BaSr2Bi2 [P-3m1, no. 164]
functional: PBEsol, harmonic
lowest Γ-point optical phonon frequency (PBEsol, negative if imaginary): 55 cm^-1
ω_max(Γ) (PBEsol, no NAC): 113 cm^-1
lowest cell-doubling zone-boundary phonon frequency from PBEsol (imaginary frequencies given as negative): 26 cm^-1
largest imaginary phonon frequency from PBEsol (shown as negative, 0 if none): 0 cm^-1
maximum lattice vibrational frequency at the PBEsol level: 130 cm^-1
PBEsol mean phonon frequency ⟨ω⟩: 76 cm^-1

RbLi3TiS4 [P-43m, no. 215]
functional: PBEsol, harmonic
lowest Γ-point optical phonon frequency (PBEsol, negative if imaginary): 90 cm^-1
ω_max(Γ) (PBEsol, no NAC): 485 cm^-1
lowest cell-doubling zone-boundary phonon frequency from PBEsol (imaginary frequencies given as negative): 9 cm^-1
maximum lattice vibrational frequency at the PBEsol level: 502 cm^-1

lithium hexafluorosilicate (Li2SiF6) [P42/m, no. 84]
functional: PBEsol, harmonic
lowest Γ-point optical phonon frequency (PBEsol, negative if imaginary): 38 cm^-1
ω_max(Γ) (PBEsol, no NAC): 817 cm^-1
lowest cell-doubling zone-boundary phonon frequency from PBEsol (imaginary frequencies given as negative): 21 cm^-1
largest imaginary phonon frequency from PBEsol (shown as negative, 0 if none): 0 cm^-1
maximum lattice vibrational frequency at the PBEsol level: 872 cm^-1
PBEsol mean phonon frequency ⟨ω⟩: 364 cm^-1

LaAuSi [P-6m2, no. 187]
functional: PBEsol, harmonic
lowest Γ-point optical phonon frequency (PBEsol, negative if imaginary): 66 cm^-1
ω_max(Γ) (PBEsol, no NAC): 286 cm^-1
lowest cell-doubling zone-boundary phonon frequency from PBEsol (imaginary frequencies given as negative): 58 cm^-1
largest imaginary phonon frequency from PBEsol (shown as negative, 0 if none): 0 cm^-1
maximum lattice vibrational frequency at the PBEsol level: 334 cm^-1
PBEsol mean phonon frequency ⟨ω⟩: 141 cm^-1

K4Cu2Sb3Te8 [P-3m1, no. 164]
functional: PBEsol, harmonic
lowest Γ-point optical phonon frequency (PBEsol, negative if imaginary): -14 cm^-1
ω_max(Γ) (PBEsol, no NAC): 169 cm^-1
lowest cell-doubling zone-boundary phonon frequency from PBEsol (imaginary frequencies given as negative): -15 cm^-1
largest imaginary phonon frequency from PBEsol (shown as negative, 0 if none): -15 cm^-1
maximum lattice vibrational frequency at the PBEsol level: 169 cm^-1

TiFeH6 [F-43m, no. 216]
functional: PBEsol, harmonic
lowest Γ-point optical phonon frequency (PBEsol, negative if imaginary): 261 cm^-1
ω_max(Γ) (PBEsol, no NAC): 1906 cm^-1
lowest cell-doubling zone-boundary phonon frequency from PBEsol (imaginary frequencies given as negative): 130 cm^-1
largest imaginary phonon frequency from PBEsol (shown as negative, 0 if none): 0 cm^-1
maximum lattice vibrational frequency at the PBEsol level: 1937 cm^-1
PBEsol mean phonon frequency ⟨ω⟩: 882 cm^-1

LaNiBe12 [Fm-3c]
functional: PBEsol, harmonic
lowest Γ-point optical phonon frequency (PBEsol, negative if imaginary): 128 cm^-1
ω_max(Γ) (PBEsol, no NAC): 592 cm^-1
lowest cell-doubling zone-boundary phonon frequency from PBEsol (imaginary frequencies given as negative): 112 cm^-1
largest imaginary phonon frequency from PBEsol (shown as negative, 0 if none): 0 cm^-1
maximum lattice vibrational frequency at the PBEsol level: 596 cm^-1
PBEsol mean phonon frequency ⟨ω⟩: 419 cm^-1

zavaritskite (bismuth oxyfluoride), element: Bi
functional: PBEsol, harmonic
lowest Γ-point optical phonon frequency (PBEsol, negative if imaginary): -23 cm^-1
ω_max(Γ) (PBEsol, no NAC): 520 cm^-1
lowest cell-doubling zone-boundary phonon frequency from PBEsol (imaginary frequencies given as negative): -59 cm^-1
largest imaginary phonon frequency from PBEsol (shown as negative, 0 if none): -59 cm^-1
maximum lattice vibrational frequency at the PBEsol level: 566 cm^-1

RbInSn2Se6 [P1, no. 1], element: Rb
functional: PBEsol, harmonic
lowest Γ-point optical phonon frequency (PBEsol, negative if imaginary): 34 cm^-1
ω_max(Γ) (PBEsol, no NAC): 240 cm^-1
lowest cell-doubling zone-boundary phonon frequency from PBEsol (imaginary frequencies given as negative): 18 cm^-1
maximum lattice vibrational frequency at the PBEsol level: 250 cm^-1
PBEsol mean phonon frequency ⟨ω⟩: 118 cm^-1
ratio of upper to lower edge frequency of the lowest phonon band gap (PBEsol, 1 if no gap): 1.59

sodium triniobate (NaNb3O8) [Ibam, no. 72]
functional: PBEsol, harmonic
lowest Γ-point optical phonon frequency (PBEsol, negative if imaginary): 77 cm^-1
ω_max(Γ) (PBEsol, no NAC): 837 cm^-1
lowest cell-doubling zone-boundary phonon frequency from PBEsol (imaginary frequencies given as negative): 61 cm^-1
largest imaginary phonon frequency from PBEsol (shown as negative, 0 if none): 0 cm^-1
maximum lattice vibrational frequency at the PBEsol level: 857 cm^-1
PBEsol mean phonon frequency ⟨ω⟩: 366 cm^-1

GdPd6Ag [Fm-3m, no. 225]
functional: PBEsol, harmonic
lowest Γ-point optical phonon frequency (PBEsol, negative if imaginary): 74 cm^-1
ω_max(Γ) (PBEsol, no NAC): 195 cm^-1
lowest cell-doubling zone-boundary phonon frequency from PBEsol (imaginary frequencies given as negative): 58 cm^-1
largest imaginary phonon frequency from PBEsol (shown as negative, 0 if none): 0 cm^-1
maximum lattice vibrational frequency at the PBEsol level: 195 cm^-1
PBEsol mean phonon frequency ⟨ω⟩: 126 cm^-1

CsAg2F7 [C2/c, no. 15]
functional: PBEsol, harmonic
lowest Γ-point optical phonon frequency (PBEsol, negative if imaginary): 34 cm^-1
ω_max(Γ) (PBEsol, no NAC): 586 cm^-1
lowest cell-doubling zone-boundary phonon frequency from PBEsol (imaginary frequencies given as negative): 22 cm^-1
largest imaginary phonon frequency from PBEsol (shown as negative, 0 if none): 0 cm^-1
maximum lattice vibrational frequency at the PBEsol level: 611 cm^-1
PBEsol mean phonon frequency ⟨ω⟩: 230 cm^-1

TaWSe [P4/nmm, no. 129]
functional: PBEsol, harmonic
lowest Γ-point optical phonon frequency (PBEsol, negative if imaginary): 55 cm^-1
ω_max(Γ) (PBEsol, no NAC): 208 cm^-1
lowest cell-doubling zone-boundary phonon frequency from PBEsol (imaginary frequencies given as negative): 7 cm^-1
largest imaginary phonon frequency from PBEsol (shown as negative, 0 if none): 0 cm^-1
maximum lattice vibrational frequency at the PBEsol level: 208 cm^-1
PBEsol mean phonon frequency ⟨ω⟩: 137 cm^-1

potassium azide (KN3) [P4/mmm, no. 123]
functional: PBEsol, harmonic
lowest Γ-point optical phonon frequency (PBEsol, negative if imaginary): 83 cm^-1
ω_max(Γ) (PBEsol, no NAC): 2141 cm^-1
lowest cell-doubling zone-boundary phonon frequency from PBEsol (imaginary frequencies given as negative): -13 cm^-1
maximum lattice vibrational frequency at the PBEsol level: 2216 cm^-1
experiment: KN3 (I4/mcm): highest zone-centre phonon = 2030 cm⁻¹ (powder, IR spectroscopy)

Cs2PbHgF6 [Fm-3m, no. 225]
functional: PBEsol, harmonic
lowest Γ-point optical phonon frequency (PBEsol, negative if imaginary): -49 cm^-1
ω_max(Γ) (PBEsol, no NAC): 420 cm^-1
lowest cell-doubling zone-boundary phonon frequency from PBEsol (imaginary frequencies given as negative): -43 cm^-1
largest imaginary phonon frequency from PBEsol (shown as negative, 0 if none): -49 cm^-1
maximum lattice vibrational frequency at the PBEsol level: 420 cm^-1
octahedral tilt mode frequency (PBEsol, negative if imaginary): -49 cm^-1

SrOsSi [P4/nmm, no. 129]
functional: PBEsol, harmonic
lowest Γ-point optical phonon frequency (PBEsol, negative if imaginary): 103 cm^-1
ω_max(Γ) (PBEsol, no NAC): 377 cm^-1
lowest cell-doubling zone-boundary phonon frequency from PBEsol (imaginary frequencies given as negative): 25 cm^-1
largest imaginary phonon frequency from PBEsol (shown as negative, 0 if none): 0 cm^-1
maximum lattice vibrational frequency at the PBEsol level: 404 cm^-1
PBEsol mean phonon frequency ⟨ω⟩: 191 cm^-1

RbAu3Se2 [P-3m1, no. 164], element: Rb
functional: PBEsol, harmonic
lowest Γ-point optical phonon frequency (PBEsol, negative if imaginary): 36 cm^-1
ω_max(Γ) (PBEsol, no NAC): 246 cm^-1
lowest cell-doubling zone-boundary phonon frequency from PBEsol (imaginary frequencies given as negative): 21 cm^-1
largest imaginary phonon frequency from PBEsol (shown as negative, 0 if none): 0 cm^-1
maximum lattice vibrational frequency at the PBEsol level: 250 cm^-1
PBEsol mean phonon frequency ⟨ω⟩: 96 cm^-1

Cs2MnF5 [P4/mmm, no. 123]
functional: PBEsol, harmonic
lowest Γ-point optical phonon frequency (PBEsol, negative if imaginary): 50 cm^-1
ω_max(Γ) (PBEsol, no NAC): 547 cm^-1
lowest cell-doubling zone-boundary phonon frequency from PBEsol (imaginary frequencies given as negative): 15 cm^-1
largest imaginary phonon frequency from PBEsol (shown as negative, 0 if none): 0 cm^-1
maximum lattice vibrational frequency at the PBEsol level: 592 cm^-1
PBEsol mean phonon frequency ⟨ω⟩: 208 cm^-1

CsPd2AuSe4 [Cmmm, no. 65], element: Cs
functional: PBEsol, harmonic
lowest Γ-point optical phonon frequency (PBEsol, negative if imaginary): -10 cm^-1
ω_max(Γ) (PBEsol, no NAC): 261 cm^-1
lowest cell-doubling zone-boundary phonon frequency from PBEsol (imaginary frequencies given as negative): -17 cm^-1
largest imaginary phonon frequency from PBEsol (shown as negative, 0 if none): -17 cm^-1
maximum lattice vibrational frequency at the PBEsol level: 262 cm^-1

CsLiAu2S2 [Cmme, no. 67]
functional: PBEsol, harmonic
lowest Γ-point optical phonon frequency (PBEsol, negative if imaginary): 27 cm^-1
ω_max(Γ) (PBEsol, no NAC): 349 cm^-1
lowest cell-doubling zone-boundary phonon frequency from PBEsol (imaginary frequencies given as negative): 13 cm^-1
largest imaginary phonon frequency from PBEsol (shown as negative, 0 if none): 0 cm^-1
maximum lattice vibrational frequency at the PBEsol level: 361 cm^-1
PBEsol mean phonon frequency ⟨ω⟩: 156 cm^-1

CaF2-type uranium dinitride
functional: PBEsol, harmonic
lowest Γ-point optical phonon frequency (PBEsol, negative if imaginary): 313 cm^-1
ω_max(Γ) (PBEsol, no NAC): 514 cm^-1
lowest cell-doubling zone-boundary phonon frequency from PBEsol (imaginary frequencies given as negative): 111 cm^-1
largest imaginary phonon frequency from PBEsol (shown as negative, 0 if none): -136 cm^-1
maximum lattice vibrational frequency at the PBEsol level: 690 cm^-1

Ba2PbCeO6 [I4/m]
functional: PBEsol, harmonic
lowest Γ-point optical phonon frequency (PBEsol, negative if imaginary): -57 cm^-1
ω_max(Γ) (PBEsol, no NAC): 647 cm^-1
lowest cell-doubling zone-boundary phonon frequency from PBEsol (imaginary frequencies given as negative): -16 cm^-1
largest imaginary phonon frequency from PBEsol (shown as negative, 0 if none): -57 cm^-1
maximum lattice vibrational frequency at the PBEsol level: 653 cm^-1

lutetium oxybromide (LuOBr) [P4/nmm, no. 129]
functional: PBEsol, harmonic
lowest Γ-point optical phonon frequency (PBEsol, negative if imaginary): 60 cm^-1
ω_max(Γ) (PBEsol, no NAC): 574 cm^-1
lowest cell-doubling zone-boundary phonon frequency from PBEsol (imaginary frequencies given as negative): 13 cm^-1
largest imaginary phonon frequency from PBEsol (shown as negative, 0 if none): 0 cm^-1
maximum lattice vibrational frequency at the PBEsol level: 638 cm^-1
PBEsol mean phonon frequency ⟨ω⟩: 232 cm^-1

LuHfNbO6 [Pc]
functional: PBEsol, harmonic
lowest Γ-point optical phonon frequency (PBEsol, negative if imaginary): 83 cm^-1
ω_max(Γ) (PBEsol, no NAC): 820 cm^-1
lowest cell-doubling zone-boundary phonon frequency from PBEsol (imaginary frequencies given as negative): 41 cm^-1
largest imaginary phonon frequency from PBEsol (shown as negative, 0 if none): 0 cm^-1
maximum lattice vibrational frequency at the PBEsol level: 858 cm^-1
PBEsol mean phonon frequency ⟨ω⟩: 355 cm^-1